First-principles data

formula & symmetry & case & functional & remark & result & experiment \\
\hline
In4Ga2As3Sb3 & P3m1, trigonal & - & rev-vdW-DF2 & - & atomic volume 31 Å3/atom & - \\
Sc2O2Se & P-3m1 & -3% uniaxial strain along [0001] & LC-ωPBE & - & atomic volume 14 Å3/atom & - \\
LuMo2Si2 & I4/mmm, tetragonal & - & OFR2 & doubtful: it includes the strain energy of another functional's geometry & formation energy -0.4 eV/atom & - \\
ScZrRhCu & F-43m, cubic & +0.75% biaxial strain in the (001) plane & HSE06 & without LO-TO splitting & top zone-centre optical mode 239 cm^-1 & - \\
ZnCd3SSe2Te & Amm2, orthorhombic & - & PBEsol & - & formation energy -0.5 eV/atom & - \\
Ge3In2S6 & R3m & on the lattice of Ge3Bi2S6 & HSE06 & - & computed electronic band gap 0.0 eV & - \\
TlGa3Al2As6 & P3m1, trigonal & - & SevenNet-0 (machine-learned potential) & without LO-TO splitting & top zone-centre optical mode 313 cm^-1 & - \\
ScB2C2 & I4/mcm, tetragonal & - & PBEsol & - & lowest q = 0 optical phonon frequency ν_opt (minus sign if imaginary) 188.4 cm^-1; ρph(300 K) in the ab plane 19.80 micro-ohm cm; phonon-induced electrical resistivity in the c direction at 300 K 17.57 micro-ohm cm; EPC constant λ 0.605; 300 K electron mean free path 6.994 nm & - \\
RhSn2 & Fm-3m, cubic & +1% biaxial strain in the (001) plane & WC & - & mean density of states in a window of roughly ±0.2 eV centred on EF 0.398 states/eV per atom; Fermi-surface average of vF 8.151 10⁵ m/s; strain energy per atom 2.006 meV per atom; mean in-plane stress (negative in compression) 1.516 GPa & - \\
HgZnGe2Bi4 & I-4, tetragonal & - & HSE12s & - & mean density of states in a window of roughly ±0.2 eV centred on EF 0.052 states/eV per atom & - \\
lithium orthoniobate & I4/mmm, tetragonal & at 6 GPa & DSH & - & computed electronic band gap 3.4 eV & - \\
In3Al2PSb4 & R3m, rhombohedral & +1% biaxial strain in the (0001) plane & HSE06 & - & computed lowest direct bandgap 0.284 eV & - \\
BaFCl & P4/nmm & - & HSE06 & without LO-TO splitting & top zone-centre optical mode 278 cm^-1 & - \\
chalcopyrite zinc silicon nitride & - & +1% biaxial strain in the (001) plane & PET-OMAD-S (machine-learned potential) & - & strain energy per atom 1.673 meV per atom; mean in-plane stress (negative in compression) 2.617 GPa & - \\
wurtzite ZnTe & P63mc & - & r2SCAN0 & - & computed lowest direct bandgap 3.230 eV & ZnTe (P63mc): band gap = 2.3 eV (nanostructure, micro-photoluminescence of single nanowires at room temperature) \\
Cd2Pb2ZnSe5 & R3m, rhombohedral & - & optB86b-vdW & - & harmonic mean of the directional hole effective masses 0.377 mₑ & - \\
MgZnGa & P63/mmc, hexagonal & - & HSEsol & - & mean density of states in a window of roughly ±0.2 eV centred on EF 0.315 states/eV per atom & - \\
CuAu-ordered CuAlSe2 & P-4m2 & -0.8% uniaxial strain along [110] & GW (G0W0 from HSE06) & - & computed electronic band gap 2.4 eV & unstrained CuAlSe2 (phase not stated): band gap = 2.65 eV (110 K, direct, A transition, phase-shift-difference spectroscopy) \\
Pb2CdSn2S5 & R-3m, rhombohedral & - & LDA & - & atomic volume 23 Å3/atom & - \\
Hf4IrAu & P4/mmm & - & HSE06 & - & mean density of states in a window of roughly ±0.2 eV centred on EF 0.338 states/eV per atom & - \\
Al3P2N & I-4m2, tetragonal & - & PET-OMat-S (machine-learned potential) & doubtful & direction-averaged lattice contribution to the thermal conductivity at 300 K 33.39 W/(m·K); in-plane (⊥ c) lattice thermal conductivity at 300 K 37.48 W/(m·K); Tr(κL)/3 at 300 K with zero isotopic mass variance 33.39 W/(m·K) & - \\
platinum silicide & P4/nmm, tetragonal & - & PBEsol & without LO-TO splitting & top zone-centre optical mode 392 cm^-1 & - \\
cadmium selenide & Fm-3m, cubic & +2% biaxial strain in the (001) plane, other dimensions held & PBEsol & - & lowest q = 0 optical phonon frequency ν_opt (minus sign if imaginary) 68.09 cm^-1 & - \\
HfTaAg & P4/nmm, tetragonal & - & HSE06 & - & mean density of states in a window of roughly ±0.2 eV centred on EF 0.618 states/eV per atom & - \\